Calculated properties

We ran HSE06@PBE on monoclinic GaAlO3 in C2/m and found that its calculated largest gap near EF is 5.302 eV and its calculated ε(lowest unoccupied) − ε(highest occupied) is 5.302 eV. In the lab, GaAlO3 (alloy, R-3c) shows a band gap of 6.45 eV (film, XPS energy-loss onset).

We ran HSEsol on a neutral missing lanthanum atom (V_La) in La2 O2 Se1 in No. 164 (30-atom simulation cell) (remark: doubtful: the moment doesn't fit the electron count, so bands are partly filled on this k-mesh) and found that its calculated largest gap near EF is 2.440 eV, its calculated ε(lowest unoccupied) − ε(highest occupied) is 0.000 eV, its net μ_spin per cell is 2 Bohr magnetons and its maximum local spin moment is 0.373 Bohr magnetons.

We ran HSE03 on wurtzite ZnTe in No. 186 (at a (0001) biaxial strain of +0.8%) and found that its calculated largest gap near EF is 1.817 eV and its calculated ε(lowest unoccupied) − ε(highest occupied) is 1.817 eV. In the lab, ZnTe (P63mc) shows a band gap of 2.3 eV (nanostructure, micro-photoluminescence of single nanowires at room temperature).

When MgZn3O4 in Pm-3m is calculated with PBEsol, the calculated largest gap near EF is 1.170 eV and the calculated ε(lowest unoccupied) − ε(highest occupied) is 1.170 eV. Experimentally, MgZn3O4 (alloy, P63mc) has a band gap of 3.83 eV (film, optical absorption).

We ran PBE0@PBE on a neutral missing oxygen atom (V_O) in anatase-type ZrO2 (30-atom simulation cell) and found that its calculated largest gap near EF is 4.018 eV and its calculated ε(lowest unoccupied) − ε(highest occupied) is 2.539 eV. When undoped ZrO2 (P21/c) is measured, the band gap is 5.5 eV.

We ran PBE on a neutral sulfur-on-bismuth antisite (S_Bi) in Bi1 S2 Tl1 in No. 166 (28-atom simulation cell) and found that its calculated largest gap near EF is 0.588 eV and its calculated ε(lowest unoccupied) − ε(highest occupied) is 0.000 eV. Measurements on undoped Bi1 S2 Tl1 (R-3m) find a band gap of 0.4 eV.

We ran HSE06 on a neutral sulfur-on-lead antisite (S_Pb) in Pb1 S2 Sn1 in No. 38 (24-atom simulation cell) and found that its calculated largest gap near EF is 0.465 eV, its calculated ε(lowest unoccupied) − ε(highest occupied) is 0.465 eV, its net μ_spin per cell is 2 Bohr magnetons and its maximum local spin moment is 0.665 Bohr magnetons. In the lab, undoped Pb1 S2 Sn1 (Pnma) shows an optical gap of 1.05 eV.

We ran HSE06@PBE on a neutral sulfur-on-selenium antisite (S_Se) in Cd2 S1 Se1 in No. 115 (biaxially strained by +3% in the (001) plane, cell of 32 atoms) and found that its calculated largest gap near EF is 1.526 eV and its calculated ε(lowest unoccupied) − ε(highest occupied) is 1.526 eV.

We ran mBJ on a neutral Zn interstitial in MgZnO2 in Pmn21 (32-atom cell) and found that its calculated largest gap near EF is 2.235 eV and its calculated ε(lowest unoccupied) − ε(highest occupied) is 2.235 eV. In experiments on Mg0.5Zn0.5O (alloy), the band gap is 4.5 eV (film, metastable solid solution).

When sulvanite-type Cu3TaSe4 in P-43m is calculated with LDA, the calculated largest gap near EF is 1.530 eV and the calculated ε(lowest unoccupied) − ε(highest occupied) is 1.530 eV. Experimentally, Cu3TaSe4 (P-43m) has a band gap of 2.43 eV (powder, optical absorption).

We ran HSE06 on 6H-SiC and found that its calculated largest gap near EF is 2.945 eV and its calculated ε(lowest unoccupied) − ε(highest occupied) is 2.945 eV. As measured, it has a band gap of 2.9 eV (6H, 300 K, indirect).

When a neutral aluminum-on-gallium antisite (Al_Ga) (site 1 of 2) in Al1 Ga2 P3 in No. 156 (54-atom simulation cell) is calculated with r²SCAN, the calculated largest gap near EF is 1.925 eV and the calculated ε(lowest unoccupied) − ε(highest occupied) is 1.925 eV.

We ran PBE on indium-site cadmium (Cd_In) in Al1 In1 N2 in No. 26 (1 in every 8, with +0.8% equibiaxial strain parallel to (001) in the ordered crystal's frame) and found that its calculated largest gap near EF is 1.079 eV and its calculated ε(lowest unoccupied) − ε(highest occupied) is 0.000 eV. In the lab, Al0.5In0.5N (alloy, wurtzite, P63mc) shows an optical gap of 2.56 eV (film, sputtered on sapphire, degenerate n-type 10^20-10^21 cm-3, Burstein-Moss shifted).

When silicon-site gallium (Ga_Si) in N2 O1 Si2 in No. 36 (25% Ga doping) is calculated with LDA, the calculated largest gap near EF is 4.688 eV and the calculated ε(lowest unoccupied) − ε(highest occupied) is 0.000 eV.

We ran optB88-vdW on ZrTiO4 in Pnc2 and found that its calculated largest gap near EF is 3.129 eV and its calculated ε(lowest unoccupied) − ε(highest occupied) is 3.129 eV. In the lab, ZrTiO4 (alloy, Pbcn) shows a band gap of 3.65 eV (diffuse reflectance at room temperature).

We ran B3LYP on a neutral missing sulfur atom (V_S) (site 2 of 3) in Mn1 Ni1 P2 S6 in No. 5 (30-atom simulation cell) and found that its calculated largest gap near EF is 1.483 eV, its calculated ε(lowest unoccupied) − ε(highest occupied) is 1.483 eV, its net μ_spin per cell is 9 Bohr magnetons and its maximum local spin moment is 4.374 Bohr magnetons.

We ran PBE on Se1 Te5 in No. 3 and found that its calculated largest gap near EF is 0.240 eV and its calculated ε(lowest unoccupied) − ε(highest occupied) is 0.240 eV.

We ran HSE06 on a neutral missing nickel atom (V_Ni) in Mg1 Ni1 O2 in No. 166 (28-atom simulation cell) and found that its calculated largest gap near EF is 3.902 eV, its calculated ε(lowest unoccupied) − ε(highest occupied) is 0.000 eV, its net μ_spin per cell is 10 Bohr magnetons and its maximum local spin moment is 1.592 Bohr magnetons.

We ran PBE0@PBE on Bi2 O6 Sr1 in No. 162 and found that its calculated largest gap near EF is 3.464 eV and its calculated ε(lowest unoccupied) − ε(highest occupied) is 3.464 eV. Experimentally, it has a band gap of 1.93 eV (PbSb2O6 type).

When a neutral O interstitial in In2CS in R3m (28-atom cell) is calculated with WC, the calculated largest gap near EF is 0.201 eV and the calculated ε(lowest unoccupied) − ε(highest occupied) is 0.045 eV.

We ran HSE06 on a neutral antimony-on-bismuth antisite (Sb_Bi) (site 2 of 3) in Bi3 Sb3 Se1 Te8 in No. 1 (30-atom simulation cell) (remark: doubtful: differences from other cells or methods may come from unequal k-meshes, smearings or other settings) and found that its calculated largest gap near EF is 0.353 eV and its calculated ε(lowest unoccupied) − ε(highest occupied) is 0.353 eV.

We ran r2SCAN+D3(BJ) on tin-site antimony (Sb_Sn) (site 1 of 2) in Ge1 O8 Si1 Sn2 in No. 44 (sublattice concentration 1/8) and found that its calculated largest gap near EF is 2.314 eV and its calculated ε(lowest unoccupied) − ε(highest occupied) is 0.000 eV.

We ran revPBE on Ge1 Si1 in No. 51 and found that its calculated largest gap near EF is 0.389 eV and its calculated ε(lowest unoccupied) − ε(highest occupied) is 0.389 eV. In the lab, Si0.5Ge0.5 (alloy, amorphous) shows an optical gap of 1.43 eV (film, hydrogenated a-Si,Ge:H, about 50 at.% Ge, magnetron sputtered, Tauc plot).

We ran LAK on a neutral missing oxygen atom (V_O) (site 1 of 5) in Mg1 O5 Zn4 in No. 8 (30-atom simulation cell) and found that its calculated largest gap near EF is 2.659 eV and its calculated ε(lowest unoccupied) − ε(highest occupied) is 2.659 eV. As measured, Zn0.8Mg0.2O (alloy, wurtzite, P63mc) has an optical gap of 3.75 eV (film, 300 K, nominal composition, Mg fraction 0.1725 by EDX, Tauc plot of absorption).

When arsenic-site antimony (Sb_As) in marcasite-type OsAs2 (sublattice concentration 1/16) is calculated with HSE06@PBE, the calculated largest gap near EF is 1.126 eV and the calculated ε(lowest unoccupied) − ε(highest occupied) is 1.126 eV. Experiment gives undoped OsAs2 (Pnnm) an optical gap of 0.9 eV (298 K, approximate, diffuse reflectance).

When aluminum-site cadmium (Cd_Al) (next to 2 As and 2 P) in Al3 As2 P1 in No. 44 (sublattice concentration 1/15) is calculated with PBEsol, the calculated largest gap near EF is 1.342 eV and the calculated ε(lowest unoccupied) − ε(highest occupied) is 0.000 eV.

We ran r²SCAN on a neutral missing oxygen atom (V_O) (site 2 of 5) in Ge1 In2 O7 Si1 in No. 8 (33-atom simulation cell) and found that its calculated largest gap near EF is 2.737 eV and its calculated ε(lowest unoccupied) − ε(highest occupied) is 2.737 eV.

We ran PBEsol on gallium-site zinc (Zn_Ga) (6-fold site) in inverse spinel MgGa2O4 in No. 74 (sublattice concentration 1/8) and found that its calculated largest gap near EF is 2.304 eV and its calculated ε(lowest unoccupied) − ε(highest occupied) is 0.000 eV.

We ran HSEsol on Cd2 Se1 Te1 in No. 31 and found that its calculated largest gap near EF is 1.070 eV and its calculated ε(lowest unoccupied) − ε(highest occupied) is 1.070 eV.

When Ge1 Si2 in No. 8 is calculated with HSE03, the calculated largest gap near EF is 0.971 eV and the calculated ε(lowest unoccupied) − ε(highest occupied) is 0.971 eV.

When W2S3Se in Pmm2 is calculated with r2SCAN+rVV10, the calculated largest gap near EF is 0.956 eV and the calculated ε(lowest unoccupied) − ε(highest occupied) is 0.956 eV.

We ran HSE06 on alpha-HfNBr and found that its calculated largest gap near EF is 3.216 eV and its calculated ε(lowest unoccupied) − ε(highest occupied) is 3.216 eV.